Simulation summary

At the PBE+D3(BJ) level, K3Cl2Br (P-3m1) (remark: without LO-TO splitting) shows a highest Γ-point phonon frequency of 130 cm^-1.

At the EAM (force field) level, W2PtAl5 (P4/mmm) (remark: without LO-TO splitting) shows a highest Γ-point phonon frequency of 283 cm^-1.

At the MACE-MPA-0 (machine-learned potential) level, InGaAl2O6 (R3) (remark: without LO-TO splitting) shows a highest Γ-point phonon frequency of 670 cm^-1.

According to GFN1-xTB (tight binding), Al3Ga2PAs4 (R3m) (remark: without LO-TO splitting) has a highest Γ-point phonon frequency of 406 cm^-1.

At the GGA-PBEsol level, AgSn (P-6m2) (remark: without LO-TO splitting) shows a highest Γ-point phonon frequency of 138 cm^-1.

At the PET-OMat-S (machine-learned potential) level, Zr4Al2CN (P-3m1) (remark: without LO-TO splitting) shows a highest Γ-point phonon frequency of 575 cm^-1.

According to MACE-MPA-0 (machine-learned potential), Li2ScTaRh4 (R-3m) (remark: without LO-TO splitting) has a highest Γ-point phonon frequency of 438 cm^-1.

As measured, unstrained Te (P3221) has a highest zone-centre phonon of 142 cm⁻¹ (Raman). According to GGA-PBEsol, trigonal Te (uniaxial strain ∥ [1-100]: +0.75%) (remark: without LO-TO splitting) has a highest Γ-point phonon frequency of 126 cm^-1.

According to PET-OMat-S (machine-learned potential), B8 AlP (+1% equibiaxial strain in (0001)) (remark: without LO-TO splitting) has a highest Γ-point phonon frequency of 399 cm^-1.

According to PET-OMat-S (machine-learned potential), ScInN2 (R-3m) (+2.4% equibiaxial strain in (0001)) (remark: without LO-TO splitting) has a highest Γ-point phonon frequency of 526 cm^-1.

As measured, unstrained SiO2 (P41212) has a highest zone-centre phonon of 1196 cm⁻¹ (powder, infrared spectroscopy). At the GGA-PBEsol level, low cristobalite (SiO2) (+2% equibiaxial strain in (100)) (remark: without LO-TO splitting) shows a highest Γ-point phonon frequency of 1203 cm^-1.

In experiments on BaTiO3 (P4mm), the highest zone-centre phonon is 519 cm⁻¹ (polycrystal, Raman). At the GGA-PBEsol level, tetragonal BaTiO3 (P4mm) (remark: without LO-TO splitting) shows a highest Γ-point phonon frequency of 514 cm^-1.

At the PET-OMat-S (machine-learned potential) level, ZnTiSn (P63/mmc) (remark: without LO-TO splitting) shows a highest Γ-point phonon frequency of 187 cm^-1.

At the GGA-PBE level, L12 ScPt3 (Pm-3m) (remark: without LO-TO splitting) shows a highest Γ-point phonon frequency of 220 cm^-1.

At the GGA-PBEsol level, SrZnF4 (P4/mmm) (remark: without LO-TO splitting) shows a highest Γ-point phonon frequency of 421 cm^-1.

When unstrained Mg (hcp, P63/mmc) is measured, the highest zone-centre phonon is 7.23 THz (290 K, Γ3+ mode, from force-constant fit to measured phonon data). At the GGA-PBE level, hcp Mg (P6_3/mmc) (+2% equibiaxial strain in (0001)) (remark: without LO-TO splitting) shows a highest Γ-point phonon frequency of 261 cm^-1.

At the GGA-PBEsol level, a two-dimensional (2D) nanosheet of PbO (uniaxial Δa/a0 = +2%, with a the shortest lattice vector) (remark: without LO-TO splitting) shows a highest Γ-point phonon frequency of 515 cm^-1.

At the MACE-MPA-0 (machine-learned potential) level, PbTaO3 (Pm-3m) (remark: without LO-TO splitting) shows a highest Γ-point phonon frequency of 399 cm^-1.

According to PET-MAD-S 1.6 (machine-learned potential), Ag5CuSn2 (Pmm2) (remark: without LO-TO splitting) has a highest Γ-point phonon frequency of 160 cm^-1.

In the lab, Si0.5Ge0.5 (diamond-type random alloy, Fd-3m) shows a highest zone-centre phonon of 490 cm⁻¹ (film, 300 K, Raman scattering). According to r²SCAN, SiGe (Pmm2) (+1.5% equibiaxial strain in (001)) (remark: without LO-TO splitting) has a highest Γ-point phonon frequency of 469 cm^-1.

At the PET-OMat-S (machine-learned potential) level, In6N5P (P3m1) (remark: without LO-TO splitting) shows a highest Γ-point phonon frequency of 534 cm^-1.

At the GGA-PBEsol level, dhcp Al (P6_3/mmc) ((0001) plane strained biaxially by +3%, remaining dimensions unchanged) (remark: without LO-TO splitting) shows a highest Γ-point phonon frequency of 307 cm^-1.

According to LDA, CsCl-type ScAl (-2.4% equibiaxial strain in (001)) (remark: doubtful: differences from other cells or methods may come from unequal k-meshes, smearings or other settings; without LO-TO splitting) has a highest Γ-point phonon frequency of 300 cm^-1.

According to r²SCAN+rVV10, SnPbO2 (P4mm) (-4.5% equibiaxial strain in (001)) (remark: without LO-TO splitting) has a highest Γ-point phonon frequency of 537 cm^-1.

According to CHGNet 0.3.0 (machine-learned potential), RuWO5 (Amm2) (remark: without LO-TO splitting) has a highest Γ-point phonon frequency of 738 cm^-1.

According to PET-OMAD-S+D3(BJ) (machine-learned potential), Ga3Al4As7 (R3m) (R3m order with 29% unlike pairs) (remark: without LO-TO splitting) has a highest Γ-point phonon frequency of 383 cm^-1.

According to GGA-PBE, La4MnOS6 (P6_3mc) (remark: not the ground state; without LO-TO splitting) has a highest Γ-point phonon frequency of 361 cm^-1.

At the PET-OMat-S (machine-learned potential) level, RbN2 (I4/mmm) (remark: without LO-TO splitting) shows a highest Γ-point phonon frequency of 1944 cm^-1.

According to MACE-MPA-0 (machine-learned potential), BaPbSn2O6 (I4mm) (remark: without LO-TO splitting) has a highest Γ-point phonon frequency of 660 cm^-1.

As measured, Ge (Fd-3m) has a highest zone-centre phonon of 300.5 cm⁻¹ (diamond cubic, 300 K, micro-Raman spectroscopy). According to optB88-vdW, Ge (remark: without LO-TO splitting) has a highest Γ-point phonon frequency of 273 cm^-1.

At the GGA-PBE level, a two-dimensional (2D) nanosheet of WSSe (-0.75% in-plane biaxial strain) (remark: without LO-TO splitting) shows a highest Γ-point phonon frequency of 406 cm^-1.

At the SevenNet-l3i5 (machine-learned potential) level, LiGaO2 (Cmmm) (remark: without LO-TO splitting) shows a highest Γ-point phonon frequency of 627 cm^-1.